As measured, unstrained LiCoO2 (R-3m) has a volume of 8.06 Å³/atom (diffraction). layered LiCoO2 (space group R-3m) (+1.5% uniaxial strain along [0001]) was studied in vdW-DF-cx, where its cell volume per atom equals 8.1 A^3/atom.